First-principles data

PdTa2 [No. 129] by r2SCAN => atomic volume 16.9 Å^3/atom
NbPd2 [No. 71], at 6 GPa by PBEsol => atomic volume 14.9 Å^3/atom
Al4Ir5Li [No. 123] by BEEF-vdW => atomic volume 13.5 Å^3/atom
MgZn3 [No. 194] by PBEsol => atomic volume 15.4 Å^3/atom
tetragonal PdO [P42/mmc], +2% uniaxial strain along [001] by OFR2 => atomic volume 12.4 Å^3/atom [lab value: unstrained PdO (P42/mmc): volume 12.23 Å³/atom (diffraction)]
CdSSeZn [No. 187] by mBEEF => atomic volume 20.0 Å^3/atom
CaTe2 [No. 140] by LDA => atomic volume 28.8 Å^3/atom
D03 AlCu3, +0.75% uniaxial strain along [111] by BLYP => atomic volume 13.1 Å^3/atom
HfInPd [No. 194] by PBEsol => atomic volume 18.3 Å^3/atom
AgNaSe4Y2 [No. 10], -1% uniaxial strain along [010] by r2SCAN => atomic volume 24.7 Å^3/atom
Al3MgRu2 [No. 123] by LDA => atomic volume 14.4 Å^3/atom
BeGeHgTe4 [No. 82] by HISS => atomic volume 30.0 Å^3/atom
AsMg2P3Sn2 [No. 5], +2.25% biaxial strain in the (001) plane by HISS => atomic volume 25.9 Å^3/atom
Mo2SSeTe2 [No. 6] by r2SCAN+rVV10 => atomic volume 22.8 Å^3/atom
CdS [R3m] by r2SCAN => atomic volume 25.4 Å^3/atom [lab value: CdS (F-43m): volume 24.81 Å³/atom (diffraction)]
WAlO4 [Cmmm], +3.6% biaxial strain in the (010) plane by MACE-MPA-0 (machine-learned potential) (remark: doubtful: it relaxed to a cell whose proportions differ from the given one's by over 8%) => atomic volume 11.1 Å^3/atom [lab value: unstrained WAlO4 (C2/m): volume 9.78 Å³/atom (diffraction)]